At the r²SCAN level, tetragonal F8Na3U (space group I4/mmm) shows a bulk modulus of 50 GPa.
According to optB86b-vdW, tetragonal AlI4Rb (space group P42/nmc) has a formation energy of -1.0 eV per atom.
At the PET-MAD corrected by r²SCAN level, cubic KO3Ta (temperature: 1200) shows a mean linear thermal expansion from 300 K to 1200 K in dynamics under a potential corrected by DFT of 8.4 10⁻⁶/K, a largest less least expansion among the cell's axes, from 300 K to 1200 K, in dynamics under a potential corrected by DFT of 0.0 10⁻⁶/K and a size of the mean linear thermal expansion from 300 to 1200 K of 8.4 10⁻⁶/K.
According to r²SCAN, rhombohedral AlMn3Ni4 (space group R-3m) has a computed band gap of 0.0 eV.
According to r²SCAN, triclinic Mg3O7Ti2 (space group P-1) has a formation energy of -3.1 eV per atom.
According to GGA-PBE, tetragonal Au2GaIn3Mg3 (space group I4mm) has a magnetic moment of 0.0 μB per atom.
Experiment gives B2Mn (P6/mmm) a formation enthalpy of -94.1 kJ/mol (hexagonal, 298.15 K). According to r²SCAN, AlB2-type B2Mn has a formation energy of -0.3 eV per atom.
At the r²SCAN level, trigonal O6PdTeTi (space group P312) shows a density of 5.93 g/cm³ and a cohesive energy of 4.72 eV/atom.
At the r²SCAN level, monoclinic O4RuY (space group P2/c) shows a volume of 12 Å³ per atom.
At the r²SCAN+U+rVV10 level, FeThI5Br (space group P1) shows a formation energy of -1.1 eV per atom.
At the r²SCAN level, trigonal CoCuTi2 (space group P3m1) shows a density of 6.53 g/cm³, an energy above competing phases of 52 meV/atom, a cohesive energy of 4.72 eV/atom and a states at Fermi level of 0.45 per eV per atom.
According to GGA-PBE, LiMg2MnO4 (space group Cmce) has a magnetic moment of 0.0 μB per atom.
According to r²SCAN, monoclinic Be2MoN4Zn (space group Pc) has a formation energy of -0.7 eV per atom.
According to r²SCAN+rVV10, W4Si8N16Se3 (space group P-1) has a density of 5.81 g/cm³, an energy above competing phases of 15 meV/atom and a cohesive energy of 6.11 eV/atom.
At the r²SCAN level, Ti3In (space group Pmmn) shows a formation energy of -0.2 eV per atom.
According to r²SCAN, tetragonal As2KRu2 (space group I4/mmm) has a magnetic moment of 0.0 μB per atom.
At the r²SCAN level, cubic O6Ra2TaTl (space group Fm-3m) shows a formation energy of -2.6 eV per atom.
Measurements on AgKO (I-4m2) find a volume of 22.34 Å³/atom (diffraction). At the r²SCAN level, orthorhombic AgKO (space group Cmcm) shows a volume of 25 Å³ per atom.
According to r²SCAN, orthorhombic BiCaNi (space group Pnma) (no spin) has a volume of 22 Å³ per atom.
According to r²SCAN+rVV10, tetragonal F5KNaNbO (space group P4/nmm) has a shear modulus of 13 GPa and a Young's modulus of 36 GPa.
At the r²SCAN level, hexagonal CuHfPt (space group P-62m) shows a volume of 16 Å³ per atom.
In experiments on CaN2Sn (R-3m), the band gap is 2.3 eV (UV-vis diffuse reflectance). According to GGA-PBE, rhombohedral CaN2Sn (space group R-3m) has a computed least direct gap of 1.45 eV.
At the GGA-PBE level, tetragonal NdRbTe4 (space group P4/nbm) (remark: 4f levels left out) shows a computed band gap of 0.2 eV.
At the r²SCAN level, CsMgF3 (space group R-3m) shows a formation energy of -3.5 eV per atom.
Measurements on Cu3SbS3 (I-43m) find a volume of 19.51 Å³/atom (diffraction). At the HSE level, Cu3SbS3 (space group R3c) shows a volume of 20 Å³ per atom.
According to r²SCAN+rVV10, tetragonal CuLi2Se4Ta (space group P-42m) has a magnetic moment of 0.0 μB per atom.
At the r²SCAN level, B20 AlPt shows a volume of 15 Å³ per atom.
At the r²SCAN level, tetragonal AsIr2SiSr (space group P4/nmm) shows a computed band gap of 0.0 eV.
According to GGA-PBE, orthorhombic BCrGa (space group Cmcm) has a shear modulus of 104 GPa and a Young's modulus of 262 GPa.
Experimentally, FLi (Fm-3m) has a formation enthalpy of -613 kJ/mol, or -3.177 eV/atom (NaCl type, 298 K). At the HSE level, rocksalt FLi shows a formation energy of -3.1 eV per atom.
According to r²SCAN+U, orthorhombic Mn2O7Sr4 (space group Amm2) has a volume of 15 Å³ per atom.
At the r²SCAN level, cubic AsLaNi (space group P213) shows a formation energy of -1.0 eV per atom.